## tetragonal ordered IrNiCuAl0.5Ga2.5 [I4mm, tetragonal], at 16 GPa
SCAN+rVV10 results
electronic density of states near the Fermi level (within about 0.4 eV): 0.234 states/eV per atom

## cubic ordered K0.5Rb0.5UO3 [Fm-3m, cubic], ε_[111] = +3%, uniaxial
HSE06 hybrid DFT results
remark: doubtful: the result may have an error that comes from the set-up or the analysis
median photon energy of the optical transitions: 10.29 eV

## Nb2VPt [P42/mmc], spins ferromagnetic
HSEsol results
electronic density of states near the Fermi level (within about 0.4 eV): 0.560 states/eV per atom
electron spin polarization in an energy window around E_F: 2.40 %
highest spin moment of any atom: 1.095 μ_B

## rhombohedral CaBiSeS [R3m, rhombohedral]
MS2 results
electronic density of states near the Fermi level (within about 0.2 eV): 0.580 states/eV per atom
Fermi-surface average of v_F: 3.914 10⁵ m/s

## Li2CdSiSe4 [I-42m]
M05 results
calculated band-gap energy: 3.88 eV

## orthorhombic CaYPt2Ga [Imm2, orthorhombic]
r2SCAN meta-GGA results
bulk modulus: 104 GPa

## tetragonal Sr4PBiS [I4mm, tetragonal]
MACE-MPA-0+D3(BJ) (machine-learned potential) results
volume: 34.3 Å3/atom

## rhombohedral Y3Fe2Co6Ni [R-3m, rhombohedral]
MS-PBEl results
remark: doubtful: it includes the strain energy of another functional's geometry
formation energy: -0.18 eV/atom

## hexagonal TiMoCo6 [P-6m2, hexagonal], -1% (0001) biaxial strain
EAM (force field) results
volume: 12.2 Å3/atom

## tetragonal Ti3Mo [I4/mmm, tetragonal]
DFT-LDA results
remark: doubtful: it includes the strain energy of another functional's geometry
formation energy: 0.05 eV/atom

## Sn3Br8 [P21/c]
rVV10 results
volume: 32.2 Å3/atom

## FeWP2 [P63/mmc]
r2SCAN meta-GGA results
volume: 13.1 Å3/atom

## rhombohedral C4F6 [R-3m, rhombohedral], at 4.5 GPa
r2SCAN+D4 results
calculated band-gap energy: 6.21 eV

## hexagonal cupric sulfide [P63mc, hexagonal]
HSE06 hybrid DFT results
electronic density of states near the Fermi level (within about 0.2 eV): 0.588 states/eV per atom
Fermi-surface average of v_F: 5.455 10⁵ m/s

## B1 magnesium sulphide
DFT (PBEsol) results
ε(0): 14.5
measured: static permittivity 11 (rock salt)

## PuGe3 [Pm-3m]
PET-OMat-S (machine-learned potential) results
remark: not the ground state
formation energy: -0.42 eV/atom

## tetragonal CuGa2PS2 [I-4m2, tetragonal], ε_[001] = +4.5%, uniaxial
sX-LDA results
calculated band-gap energy: 1.56 eV

## CrFCl2 [Immm]
HSE06 hybrid DFT results
remark: doubtful: the k-points may have missed a band edge, or a crossing of bands
effective mass of electrons: 1.12 m_0

## triclinic C22H12N2O2S [P-1, triclinic], at 1 GPa
SCC-DFTB+LJ (tight binding) results
calculated band-gap energy: 1.53 eV

## tetragonal TaCu5 [P4/mmm, tetragonal]
ADP (force field) results
remark: without LO-TO splitting
highest-frequency Γ mode without LO–TO splitting: 286 cm^-1

## VMo3 [Fm-3m], at 5 GPa
r2SCAN meta-GGA results
elastic stiffness c44: 91.21 GPa
Poisson's ratio (Voigt–Reuss–Hill average): 0.318
longitudinal acoustic velocity (polycrystalline average): 6.702 km/s
polycrystalline shear wave velocity: 3.463 km/s
Debye temperature Θ_D from the average sound velocity: 471.1 K

## Lu4Si3GeO14 [R-3m]
DFT (PBEsol) results
remark: doubtful: two programs disagree under PBEsol
median photon energy of the optical transitions: 10.21 eV

## monoclinic ScMnCl5 [C2/c, monoclinic]
r2SCAN meta-GGA results
remark: without LO-TO splitting
highest-frequency Γ mode without LO–TO splitting: 342 cm^-1

## orthorhombic SrPdFeAs2 [F222, orthorhombic]
MN15-L results
electronic density of states near the Fermi level (within about 0.4 eV): 0.457 states/eV per atom
highest spin moment of any atom: 3.129 μ_B

## hexagonal MnWN2 [P63/mmc, hexagonal]
DFT (PBEsol) results
electronic density of states near the Fermi level (within about 0.2 eV): 0.408 states/eV per atom
highest spin moment of any atom: 2.367 μ_B
MAE per atom (> 0 for easy axis): -0.167 meV per atom
MAE density (easy axis if positive): -2.894 MJ/m³
orbital magnetic moment μ_L of the most magnetic species: 0.027 μ_B
G_H: 189.0 GPa

## tetragonal ordered MgZr0.75Ti0.25O3 [P4/mmm, tetragonal], at 2 GPa
HSE06 hybrid DFT results
calculated minimum direct band gap: 2.071 eV

## orthorhombic Cd4SnSe2Te3 [Imm2, orthorhombic], fixed Pb4SnSe2Te3 cell
r2SCAN meta-GGA results
electronic density of states near the Fermi level (within about 0.2 eV): 0.111 states/eV per atom

## B2 NiMn
HSE06 hybrid DFT results
volume: 13.0 Å3/atom
measured: volume 13.23 Å³/atom (diffraction)

## hexagonal CsKPdSi2 [P-6m2, hexagonal]
HSE06 hybrid DFT results
calculated minimum direct band gap: 1.009 eV

## orthorhombic In3Ga5N5As3 [Pmm2, orthorhombic]
DFT-LDA results
remark: doubtful: it includes the strain energy of another functional's geometry
formation energy: -0.18 eV/atom

## Ag2MnI6 [Fm-3m]
r2SCAN meta-GGA results
net magnetic moment μ: 0.35 Bohr magnetons per atom

## trigonal Li2AgF3 [P-3m1, trigonal], at 3 GPa
HSE06 hybrid DFT results
energy at which optical absorption first reaches 10 per micrometre: 5.688 eV
reflectance at 589 nm: 4.993 %
refractive index at 589 nm: 1.575
optical extinction coefficient at a wavelength of 589 nm: 0.000
refractive index at 193 nm: 1.784
optical extinction coefficient at a wavelength of 193 nm: 0.425